Calculated properties

r²SCAN+rVV10 predicts that Ti2Zr2HfN5 (Immm) has a density of states within about 0.4 eV of the Fermi level of 0.386 states/eV per atom. r2SCAN meta-GGA gives the Pb2SSe (11-20) surface (R-3m) (8.6 Å thick film) (remark: doubtful: it includes the strain energy of another functional's geometry) a surface energy of 0.32 J/m². vdW-DF-cx gives a Co dopant on an In site in iron diindium tetrasulfide (Fd-3m) (12.5% Co doping) a density of states within about 0.4 eV of the Fermi level of 0.438 states/eV per atom, a spin polarisation near the Fermi level of -78.29 %, a net spin moment of the cell of 16 μB and a largest spin moment on one atom of 3.293 μB. HSEsol gives the β-beryllium monoxide (001) surface (4.0 Å thick film) a theoretical band gap of 6.36 eV. In experiments on bulk BeO (wurtzite, P63mc), the band gap is 10.6 eV. EAM (force field) predicts that the (110) surface of L10 FePt (P4/mmm) (7.6 Å film) has a surface energy of 2.68 J/m². r²SCAN+D3(BJ) gives Ga substituting for Zn in Zn4SeS3 (P-43m) (1 in 16) a net spin moment of the cell of 0.926 μB and a largest spin moment on one atom of 0.202 μB. r2SCAN meta-GGA predicts that Cs4Sn3PbBr12 (Im-3m) has a volume of 40.2 Å³ per atom. PET-MAD-S 1.6 (machine-learned potential) predicts that CdHf (P4/nmm) has a volume of 21.2 Å³ per atom. DFT (PBE) predicts that Pd4Te3S5 (R3) has a volume of 20.1 Å³ per atom. PBE0 gives In4SeS3 (Pm) a theoretical band gap of 1.97 eV. HSE06@PBE predicts that the rutile-type silicon(IV) oxide (110) surface (14.7 Å thick film) has a theoretical smallest direct gap of 5.934 eV. When bulk SiO2 (P42/mnm) is measured, the optical gap is 8.75 eV (single crystal, 290 K, optical absorption threshold). DFT-LDA predicts that a sheet of In3Ga3Se4Te2 (Cm) (2 layers) has a theoretical band gap of 0.92 eV. HSE06 hybrid DFT gives the BiNaO2 (001) surface (C2/c) (9.6 Å thick film) a theoretical band gap of 2.92 eV. r2SCAN meta-GGA gives the TlErSeTe (11-20) surface (R3m) (4.3 Å thick film) a net moment of 0.75 μB per atom. MACE-MPA-0 (machine-learned potential) gives Ti3GeO8 (Immm) an energy of formation of -2.82 eV per atom. DFT (PBE) predicts that a neutral Ti vacancy in γ-TiCu (P4/nmm) (32-atom cell) has a largest shift of a host atom of 0.234 Å.